Computed values

[HSE06] ruthenium zinc silicide (Ru6ZnSi) [P4/mmm, No. 123]: mean atomic volume = 13.1 Å^3/atom
[r2SCAN] tungsten molybdenum carbide (W4MoC4) [I4/m, No. 87]: mean atomic volume = 11.0 Å^3/atom
[HSE12s] Z-phase NbCrN: mean atomic volume = 10.8 Å^3/atom; vs observed: volume 11.36 Å³/atom (diffraction)
[PBEsol] strontium gallium tantalum oxide (Sr2GaTaO6) [C2/m, No. 12]: mean atomic volume = 12.2 Å^3/atom; vs observed: Sr2GaTaO6 (I4/m): volume 12.27 Å³/atom (298 K, diffraction)
[PBEsol] silver thallium bismuth chloride (Ag2TlBiCl6) [R3, No. 146], (0001)-plane biaxial strain: +1%: mean atomic volume = 27.3 Å^3/atom
[r²SCAN+rVV10] PbPdPt2O6 [Cmmm]: mean atomic volume = 12.3 Å^3/atom
[PET-OMat-S (machine-learned potential)] intermetallic MgPd5 [Cmmm, No. 65], P = 3 GPa: mean atomic volume = 15.2 Å^3/atom
[PBEsol] NaBaAgSnSe4 [I-4, No. 82]: mean atomic volume = 28.1 Å^3/atom
[AM05] NaGeH [P21/m, No. 11]: mean atomic volume = 17.7 Å^3/atom
[LDA] B1 ZnO: mean atomic volume = 9.3 Å^3/atom; vs observed: ZnO (P63mc): volume 11.90 Å³/atom (293 K, diffraction)
[r²SCAN+SOC] CaNi3ZnAl [P2/m]: mean atomic volume = 14.7 Å^3/atom
[PBEsol] intermetallic Ta3Mo3Pt2 [R32, No. 155]: mean atomic volume = 16.1 Å^3/atom
[Tersoff (force field)] zinc-blende SiGe, ε_[110] = +0.75%, uniaxial: mean atomic volume = 21.4 Å^3/atom
[vdW-DF2] cadmium zinc selenide (CdZn4Se5) [R3m, No. 160], (0001)-plane biaxial strain: -0.75%: mean atomic volume = 27.0 Å^3/atom
[GFN1-xTB (tight binding)] SnGeSi6 [P3m1]: mean atomic volume = 23.3 Å^3/atom
[PBE0] barium cadmium arsenide (Ba2CdAs2) [Cmc21, No. 36]: mean atomic volume = 32.8 Å^3/atom; vs observed: volume 32.18 Å³/atom (150 K, diffraction)
[PBEsol] intermetallic BaLaAg2Sn2 [P-3m1, No. 164]: mean atomic volume = 28.1 Å^3/atom
[r2SCAN] YScAl2O6 [R-3]: mean atomic volume = 11.7 Å^3/atom
[PBEsol] KTaO3 [R-3]: mean atomic volume = 15.1 Å^3/atom; vs observed: KTaO3 (Pm-3m): volume 12.69 Å³/atom (298 K, diffraction)
[HSE12s+SOC] intermetallic LaAuCuGa [R3m, No. 160]: mean atomic volume = 21.4 Å^3/atom
[PBE0] NaGeO6I [P312, No. 149]: mean atomic volume = 12.6 Å^3/atom
[MS1] hafnium sulfide (Hf3S) [R-3c, No. 167]: mean atomic volume = 20.3 Å^3/atom
[PET-MAD-S 1.6 (machine-learned potential)] InAl3N4 [P3m1], +2% uniaxial strain along [0001]: mean atomic volume = 11.8 Å^3/atom
[PBEsol] platinum palladium silicide (Pt3PdSi2) [Cm, No. 8]: mean atomic volume = 15.2 Å^3/atom
[HSE06] Ge [R-3m, No. 166] (remark: doubtful): mean atomic volume = 19.1 Å^3/atom; vs observed: Ge (Fd-3m): volume 22.64 Å³/atom (298 K, diffraction)
[AM05] ScCu2GaO4 [P-3m1]: mean atomic volume = 11.8 Å^3/atom
[r²SCAN+SOC] FrGe2F5 [I4/mmm]: mean atomic volume = 17.2 Å^3/atom
[vdW-DF-C09] ScGaAlN3 [P3m1], -0.75% biaxial strain in the (0001) plane: mean atomic volume = 9.7 Å^3/atom
[r2SCAN] intermetallic SrPdZn4 [P-6m2, No. 187]: mean atomic volume = 18.3 Å^3/atom
[MACE-MPA-0 (machine-learned potential)] yttrium lanthanum silicide (YLaSi2) [Pmc21, No. 26]: mean atomic volume = 23.6 Å^3/atom
[PET-OMAD-S (machine-learned potential)] K2LiScI2Br4 [I4/m], +0.75% biaxial strain in the (110) plane: mean atomic volume = 31.1 Å^3/atom
[PBEsol] intermetallic Mg3Pd2CuGa3 [P-62m, No. 189]: mean atomic volume = 15.8 Å^3/atom